Computed values

monoclinic indium scandium oxide InScO3 (100) surface (space group No. 12), 11.5 Å film / BLYP (remark: doubtful: it includes the strain energy of another functional's geometry) / E_surf 0.51 J m⁻²
orthorhombic CuBiSCl2 (space group No. 63), Br_S, 25% Br / PBE+D3(BJ) / a-axis lattice constant 4.269 Å / cell parameter along the b axis 12.14 Å / lattice parameter c 8.651 Å / average distance from the impurity site to the 2 nearest atoms 2.912 Å / per-atom volume change ΔV/V0 5.484 %
trigonal WMoSe3Te (space group No. 156), neutral V_Se (site 2 of 3), 24-atom cell, from the pure elements / PBE+D3(BJ) / defect formation energy 3.45 eV
tetragonal tungsten ruthenium nitride WRuN (100) surface (space group No. 129), 7.1 Å film / r2SCAN / density of states N(E) averaged over approximately EF ± 0.2 eV 0.596 states/eV per atom
trigonal VSiC2 (space group No. 156), P_C (next to 1 Si and 3 V), 5.56% P / PBE / density of states N(E) averaged over approximately EF ± 0.4 eV 0.502 states/eV per atom / net spin magnetisation per cell 0.002 μB / largest on-site spin moment 0.000 μB
wurtzite CdTe (10-10) surface, 12.1 Å film / PET-OMat-S (machine-learned potential) / E_surf 0.17 J m⁻²
trigonal hafnium tin sulfide HfSn4S10 (space group No. 164), Sb_S (site 3 of 5), 10% Sb / PBE+D3(BJ) / a-axis lattice constant 3.644 Å / lattice parameter c 29.84 Å / average distance from the impurity site to the 3 nearest atoms 3.054 Å / per-atom volume change ΔV/V0 2.461 %
half-Heusler MgCuSn, neutral V_Sn, 24-atom cell / RPBE (remark: doubtful) / density of states N(E) averaged over approximately EF ± 0.4 eV 0.369 states/eV per atom
monoclinic Sn2SeTe (space group No. 11) / optB86b-vdW (remark: doubtful: it includes the strain energy of another functional's geometry) / formation energy per atom -0.38 eV/atom
rhombohedral magnesium zinc oxide MgZnO2 (11-20) surface (space group No. 166), 6.0 Å film / MACE-MPA-0 (machine-learned potential) / E_surf 1.66 J m⁻²
Ti2SO (space group Imm2), (010) surface, 12.2 Å film / PBEsol / E_surf 1.15 J m⁻²
trigonal CuSbPCl (space group No. 156) / PBE+D3(BJ) / mean atomic volume 20.4 Å3/atom
Tl2VCS (space group P-6m2), (11-20) surface, 3.4 Å film / LDA (remark: doubtful) / largest on-site spin moment 1.004 μB
hexagonal Nb4C3N (space group No. 187), W_Nb (next to 6 C), 8.33% W / PBE / density of states N(E) averaged over approximately EF ± 0.4 eV 0.606 states/eV per atom
tetragonal aluminum indium gallium nitride Al3In2Ga3N8 (space group No. 81) / PBE / energy of mixing ΔE_mix (reference states: In5Ga3N8 and Al5Ga3N8, both in space group P-4) 39.33 meV atom⁻¹
rhombohedral indium copper oxide InCu3O2 (0001) surface (space group No. 166), 9.7 Å film / LDA / electron work function 4.82 eV
monoclinic barium strontium titanium oxide BaSrTi2O6 (space group No. 8) / PBEsol / a-axis lattice constant 5.593 Å / cell parameter along the b axis 5.584 Å / lattice parameter c 7.891 Å
NiSiAs (space group F-43m), Sn substituting for Si, 1 in 8 / optB88-vdW (remark: doubtful: it includes the strain energy of another functional's geometry) / substitutional energy 0.31 eV
molybdenum tungsten selenide MoWSe4, nanosheet / r2SCAN / E_vac − E_VBM 5.40 eV
hexagonal hafnium manganese germanide HfMnGe (10-10) surface (space group No. 189), 5.7 Å film / r2SCAN / magnetic moment per atom 1.07 Bohr magnetons per atom
tetragonal MgIn intermetallic (space group No. 123), (110) slab, 9.1 Å film / LDA / electron work function 4.19 eV
orthorhombic GeSi3 (010) surface (space group No. 26), 20.1 Å film, hydrogen-capped / SCAN / E_vac − E_VBM 4.51 eV
MnP-type VAs (space group No. 62) / PBE / a-axis lattice constant 5.867 Å / cell parameter along the b axis 3.343 Å / lattice parameter c 6.278 Å / density 6.790 g/cm3 / average distance from each atom to its closest neighbor 2.437 Å / minimum distance between any two atoms 2.437 Å [experimental value: a = 5.85, b = 3.366, c = 6.289 Å (powder X-ray diffraction, on the paper's own axes), density 6.28 g/cm³]
Hg3Zn2CdS3Se3 (space group P31m), neutral Hg-on-Se antisite, 36-atom cell / r2SCAN / mean outward displacement of first-shell atoms from the defect site 0.060 Å / largest host-atom relaxation distance 1.064 Å
MgZn3O4 (space group Amm2), (010) surface, 3.9 Å film / MACE-MPA-0 (machine-learned potential) / E_surf 2.34 J m⁻²
Au (space group Fm-3m), (110) surface, 4.3 Å film / r2SCAN+SOC / density of states N(E) averaged over approximately EF ± 0.2 eV 0.327 states/eV per atom
monoclinic MnFe6 intermetallic (space group No. 12), (100) slab, 8.9 Å film / PBEsol / magnetic moment per atom 2.28 Bohr magnetons per atom
tetragonal ZrNb2CN2 (space group No. 139) / PBE / density of states N(E) averaged over approximately EF ± 0.4 eV 0.391 states/eV per atom
Ru2B3 (space group P63/mmc), (10-10) surface, 10.0 Å film / PBEsol / E_surf 2.83 J m⁻²
monoclinic Mo2S3Te (space group No. 8) / HSE06@PBE / theoretical band-gap energy 1.21 eV
alpha-Si3N4 / PBE+D3(BJ) / theoretical largest spacing between adjacent energy levels near the Fermi level 4.688 eV / theoretical electronic gap between occupied and empty levels 4.688 eV [experimental value: optical gap 5.6 eV (powder, diffuse reflectance edge)]
TaTi2C2Si (space group P3m1), Ga substituting for Si (next to 6 Ti), 25% Ga / r2SCAN / density of states N(E) averaged over approximately EF ± 0.4 eV 0.334 states/eV per atom